When hexagonal BeO (beryllium monoxide) in P63mc, #186 is calculated with r2SCAN meta-GGA, the mean atomic volume is 6.8 Å^3/atom. Experiment gives BeO (P42/mnm) a volume of 6.97 Å³/atom (diffraction).
When rhombohedral BaNi(CO3)2 in R-3c, #167 is calculated with r2SCAN meta-GGA, the mean atomic volume is 12.2 Å^3/atom.
When rhombohedral Ba3Fe4O8Br2 in R-3, #148 is calculated with DFT (PBE), the mean atomic volume is 19.9 Å^3/atom.
When monoclinic RbKGe2Cl6 in Pm, #6 is calculated with r²SCAN+rVV10, the mean atomic volume is 28.6 Å^3/atom.